DFT results

compound & symmetry & case & experiment & theory & remark & result \\
\hline
stannite-type Cu2ZnSnS4 & - & lead atom occupying a copper lattice site, 1 in every 10 substituted & - & DFT-r2SCAN & - & substitution energy 1.71 eV \\
AcAt3 & P63/m & (0001) surface, 9.8 Å film & - & DFT-r2SCAN & - & ionization energy 5.88 eV \\
(101) tetragonal Ti6CBi2 surface & I4/mmm & film 9.7 angstroms in thickness & - & SOGGA & - & work function 3.94 eV \\
monoclinic LuCl2Br & C2/m & - & - & r2SCAN+D3(BJ) & - & formation energy -2.50 eV per atom \\
trigonal CuAs2Se & P3m1 & 2D form, N = 2 layers & - & DFT (LDA) & - & calculated band gap 0.00 eV \\
orthorhombic CaLaAgSi3 & Fmmm & gallium atom occupying a silicon lattice site (site 1 of 2), 1 in every 12 substituted & - & DFT-r2SCAN & - & lattice constant a 8.375 Å; lattice constant b 8.768 Å; lattice constant c 14.55 Å; mean distance from the doped site to its 3 nearest neighbours 2.431 Å; change in volume per atom 0.783 % \\
tetragonal Pd14InSb & P4/mmm & neutral palladium vacancy (site 4 of 5), cell size N_atoms = 32 & - & DFT-r2SCAN & - & density of states within about 0.4 eV of the Fermi level 1.067 states/eV per atom \\
(10-11) hexagonal FeGe surface & P6/mmm & film 4.8 angstroms in thickness & - & HSE12s & doubtful & work function 4.98 eV \\
rhombohedral Y2Ga2Se & R-3m & iodine atom occupying a selenium lattice site, 1 in every 7 substituted & - & DFT-PBEsol & - & substitution energy 1.75 eV \\
KScS2 & R-3m & - & volume = 22.76 Å³/atom (292 K, diffraction) & DFT-HSE06 & - & volume 23.0 Å³ per atom \\
RePtFe2 & C2/m & - & - & DFT-r2SCAN & not the ground state; doubtful: it includes the strain energy of another functional's geometry & formation energy 0.15 eV per atom \\
LaYAgAl & F-43m & (110) surface, 10.4 Å film & - & DFT-PBEsol & - & density of states within about 0.2 eV of the Fermi level 1.007 states/eV per atom \\
orthorhombic Mo6Ag & Fmmm & - & - & r2SCAN+D3(BJ)-ATM & - & formation energy 0.15 eV per atom \\
tetragonal Pd5Se8 & I-4m2 & - & - & r2SCAN+SOC & - & density of states within about 0.4 eV of the Fermi level 0.411 states/eV per atom \\
LaAu3Al3 & Pmmn & - & - & PET-OMat-S (machine-learned potential) & - & bulk modulus 94 GPa \\
trigonal Sn5Ge2Si5 & P3m1 & phosphorus atom occupying a silicon lattice site (site 5 of 5), 1 in every 15 substituted & - & r2SCAN+SOC & - & density of states within about 0.4 eV of the Fermi level 0.118 states/eV per atom \\
monoclinic Ca2AlGaAs2O2 & Cm & - & - & DFT-PBEsol & - & hole mass (harmonic mean over directions) 0.263 m_e; energy of mixing from CaAlAsO and CaGaAsO in the P63mc structure 1.216 meV/atom \\
trigonal InAl3As4 & P3m1 & neutral arsenic vacancy (site 2 of 4), 32-atom simulation cell, with respect to the elemental phases & - & DFT-r2SCAN & - & formation energy 3.92 eV \\
Mg4Rh2PtAu & R-3m & - & - & MACE-MPA-0 (machine-learned potential) & - & formation energy -0.63 eV per atom \\
hexagonal CuF3 & P6322 & neutral copper vacancy, cell size N_atoms = 24 & - & DFT-r2SCAN & - & mean outward shift of the defect site's first shell of neighbours 0.164 Å; largest shift of a host atom 0.182 Å \\
Mg3La4Ag & P4/mmm & In substituting for Ag, 1 in 4 & - & PET-MAD-S 1.6 (machine-learned potential) & - & substitution energy -0.86 eV \\
Sr3AsSb & Pmmn & (100) surface, 7.1 Å film & - & DFT-PBEsol & - & surface energy 0.77 J/m² \\
(110) tetragonal VW8 surface & I4/mmm & film 6.6 angstroms in thickness & - & DFT-PBEsol & - & surface energy 3.61 J/m² \\
(101) tetragonal Sc8InS4 surface & I4/m & film 3.4 angstroms in thickness & - & DFT-PBEsol & - & density of states within about 0.2 eV of the Fermi level 1.546 states/eV per atom \\
(10-10) hexagonal Na3Ba3PBi2 surface & P-62m & film 7.2 angstroms in thickness & - & DFT-HSE06 & - & calculated band gap 0.45 eV \\
trigonal Y3Ag2Al & P-3m1 & - & - & r2SCAN+SOC & - & formation energy -0.39 eV per atom \\
(110) tetragonal TaRuAu surface & I4mm & film 7.0 angstroms in thickness & - & LAK & doubtful: it includes the strain energy of another functional's geometry & surface energy 1.65 J/m² \\
(010) monoclinic YScO4 surface & Cm & film 5.3 angstroms in thickness & - & DFT-PBEsol & - & electron affinity 1.58 eV \\
tetragonal BaSc4Al5 & P4/mmm & - & - & DFT-r2SCAN & - & lattice constant a 3.489 Å; lattice constant c 17.82 Å; density 3.461 g/cm³; mean distance to the nearest neighbour 2.983 Å; shortest distance between two atoms 2.898 Å \\
orthorhombic CsHg2GaTe4 & I222 & - & - & DFT-PBEsol & - & transverse speed of sound in a polycrystal 1.074 km/s; elastic Debye temperature 106.7 K \\
rhombohedral Ni5Sn & R32 & neutral nickel vacancy (next to 9 Ni and 3 Sn), cell size N_atoms = 24 & - & DFT-r2SCAN & - & mean outward shift of the defect site's first shell of neighbours -0.013 Å; largest shift of a host atom 0.146 Å \\
(0001) hcp Sn surface & P63/mmc & film 16.0 angstroms in thickness & Sn (I41/amd): mean surface energy = 0.68 J/m² (polycrystal) & PET-MAD-S 1.6 (machine-learned potential) & - & surface energy 0.33 J/m² \\